Simulation summary

AM05 predicts that cubic OsSrRb2O6 in Fm-3m (at the lattice parameters of K2SrOsO6) has a calculated minimum direct band gap of 1.087 eV.

DD-PBE0 predicts that NaRb2TlCl6 in R-3 has a calculated minimum direct band gap of 4.864 eV.

N12 gives hexagonal InTlThF6 in P-6 (-1.5% (0001) biaxial strain) a calculated minimum direct band gap of 2.811 eV.

HSE06 gives monoclinic ZnCd3Se3Te in Pm (-2.4% equibiaxial strain in (010), other strain components zero) a calculated minimum direct band gap of 1.756 eV, an E_strained − E_unstrained of 12.26 meV atom⁻¹ and a mean in-plane normal stress in the tension-positive convention of -2.961 GPa.

PBE0 predicts that rhombohedral CaGe2Br6 in R-3m has a calculated minimum direct band gap of 3.824 eV.

Measurements on unstrained BeO (P63mc) find a band gap of 10.4 eV. HSE06 gives tetragonal BeO (beryllium monoxide) in I4/m (+1.5% (001) biaxial strain) a calculated minimum direct band gap of 8.121 eV.

HSE06@PBE predicts that CaC2-type barium dioxide has a calculated minimum direct band gap of 3.888 eV.

PBEsol predicts that cubic Zn3MgSe4 in P-43m (at the lattice parameters of MgZn3S4) has a calculated minimum direct band gap of 2.097 eV.

BEEF-vdW gives orthorhombic SnTiAl4O10 in Amm2 a calculated minimum direct band gap of 3.297 eV.

HSE06 gives Sr2CAs2ClBr in Cm (-1.5% uniaxial strain along [010]) a calculated minimum direct band gap of 1.956 eV, an E_strained − E_unstrained of 0.361 meV atom⁻¹ and a uniaxial stress σ (positive in tension) of -0.253 GPa.

DSH gives CsAcSeTe in R3m a calculated minimum direct band gap of 3.734 eV.

HISS gives ZrPt2S2Se4 in P3m1 (+4.5% shear strain between [11-20] and [1-100]) (remark: doubtful) a calculated minimum direct band gap of 0.943 eV.

Measurements on Sr2SnO4 (Cmce) find an optical gap of 4.6 eV (roughly, at an unstated temperature, by optical absorption). DD-RSH-CAM predicts that orthorhombic Sr2SnO4 (distrontium stannate) in Cmce has a calculated minimum direct band gap of 6.438 eV.

HSE06 gives monoclinic Ti4S5Se3 in Pm (at the lattice parameters of Zr4S5Se3) (remark: doubtful: a control may not isolate what it is meant to, or may not be quite as described) a calculated minimum direct band gap of 1.187 eV.

DD-r2SCANH gives tetragonal Ca3SrS4 in P4/mmm (uniaxial [110] strain of +1.5%) a calculated minimum direct band gap of 4.204 eV.

TPSS gives tetragonal Al3In2N5 in I-4m2 a calculated minimum direct band gap of 1.409 eV.